Simulation summary

According to PET-OMat-S (machine-learned potential), CNTaZr in R3m, no. 160 has a volume of 11.8 Å³ per atom.

At the r2SCAN+SOC level, BrClN2Th2 in P21/m, no. 11 (2 + 2 superlattice) shows a volume of 20.5 Å³ per atom.

According to PET-MAD-S 1.6 (machine-learned potential), S2SeTeZn4 in Pm, no. 6 has a volume of 22.5 Å³ per atom.

According to DFT-PBEsol, Mg6O4SSe in P-3m1, no. 164 (1 + 1 superlattice) has a volume of 12.3 Å³ per atom.

According to DFT-PBEsol, BiGa2Sb in R3m, no. 160 has a volume of 30.1 Å³ per atom.

Measurements on Zr (P63/mmc) find a volume of 23.28 Å³/atom (diffraction). At the MACE-MPA-0 (machine-learned potential) level, alpha-Zr in P63/mmc shows a volume of 23.5 Å³ per atom.

As measured, GeP2Zn (I-42d) has a volume of 20.05 Å³/atom (diffraction). At the DFT (r2SCAN) level, chalcopyrite GeP2Zn in I-42d, no. 122 shows a volume of 19.9 Å³ per atom.

At the DFT (r2SCAN) level, Al3AsPSb in Pmm2, no. 25 (1 + 1 superlattice) shows a volume of 24.0 Å³ per atom.

According to PBE+D3(BJ), PdPtS2Te2 in Pm, no. 6 has a volume of 19.9 Å³ per atom.

According to DFT-PBE, GeNi2Si in Pmc21, no. 26 has a volume of 13.0 Å³ per atom.

At the DFT-PBEsol level, C2Cr2HfN2Zr in P3m1, no. 156 (2 + 2 superlattice) shows a volume of 10.6 Å³ per atom.

According to PET-OMat-S (machine-learned potential), the cesium rubidium gold telluride CsRbAu2Te2 in Pmm2, no. 25 (1 + 1 superlattice) (remark: doubtful: it relaxed to a cell whose proportions differ from the given one's by over 8%) has a volume of 41.5 Å³ per atom.

According to DFT-PBE, AlAsGaP in R3m, no. 160 (4 + 4 superlattice) has a volume of 22.2 Å³ per atom.

At the PBE+D3(BJ) level, Al2AsB2N2P in P-6m2, no. 187 (2 + 2 superlattice) shows a volume of 14.5 Å³ per atom.

As measured, Ca2Bi (I4/mmm) has a volume of 30.71 Å³/atom (diffraction). At the DFT-PBEsol level, Ca2Bi in I4/mmm shows a volume of 32.1 Å³ per atom.

According to Stillinger-Weber (force field), HgSeTeZn in P3m1, no. 156 has a volume of 27.7 Å³ per atom.

At the DFT-PBEsol level, AlInGa4P6 in P3m1 (1 + 1 superlattice) shows a volume of 21.0 Å³ per atom.

At the PBE+D3(BJ) level, Al2AsP in R3m (1 + 1 superlattice) shows a volume of 21.5 Å³ per atom.

According to PET-OMat-S (machine-learned potential), the sodium bismuth phosphide Na6BiP in P-3m1, no. 164 (2 + 2 superlattice) has a volume of 27.9 Å³ per atom.

At the PET-OMat-S (machine-learned potential) level, C2SiW in P63mc, no. 186 shows a volume of 11.7 Å³ per atom.

In the lab, AlAs (F-43m) shows a volume of 22.67 Å³/atom (diffraction). According to DFT-PBE, the aluminum arsenide AlAs has a volume of 23.6 Å³ per atom.

When Mg3P2 (Pn-3m) is measured, the volume is 20.75 Å³/atom (diffraction). At the DFT-PBEsol level, the magnesium phosphide Mg3P2 in P-3m1, no. 164 shows a volume of 19.2 Å³ per atom.

According to SevenNet-0 (machine-learned potential), SnPbGeSi in Pmm2 (1 + 1 superlattice) has a volume of 30.7 Å³ per atom.

According to DFT-PBE, the Ta-Nb-Re compound TaNbRe2 in C2/m, no. 12 has a volume of 16.4 Å³ per atom.